1. B4CoFe2Pt (Pm): PET-OMat-S (machine-learned potential) Voigt–Reuss–Hill shear modulus 106.5 GPa, Young's modulus (Voigt–Reuss–Hill average) 281.4 GPa
2. MoTaW6 (R-3m), +6.75% [0001]/[1-100] shear strain: r²SCAN DOS within ~0.2 eV of EF 0.375 states/eV per atom, ΔE vs. the undeformed cell 36.09 meV atom⁻¹, τ 10.29 GPa
3. L11 CuNi, biaxially strained by +2% in the (0001) plane, cell otherwise fixed: LDA (remark: doubtful) DOS within ~0.2 eV of EF 0.887 states/eV per atom
4. O3PbSn (Amm2): HSE calculated direct gap Eg,dir 3.542 eV; vs measured: O3PbSn (Fd-3m): band gap 2.8 eV (powder, UV-vis diffuse reflectance)
5. HfN2Ti (P-6m2): GGA-PBE DOS within ~0.2 eV of EF 0.282 states/eV per atom, ⟨vF⟩ 3.999 10⁵ m/s
6. Ga4PSb3 (P-43m), lattice parameters set to Ga4As3P values: SevenNet-0 (machine-learned potential) B0 111 GPa
7. Al3O6Sc (R3), ε_biax = -1% in the (0001) plane: rSCAN electron effective mass 2.59 m_0
8. FeNi (Pm-3m): GGA-PBEsol (remark: doubtful) ⟨vF⟩ 2.428 10⁵ m/s